Benchmark for C2H8AuClN4S2 (C2/c)

Volume. Calculations give 12 Å³/atom with r2SCAN+rVV10. Experiment gives 12.55 Å³/atom (293 K, diffraction).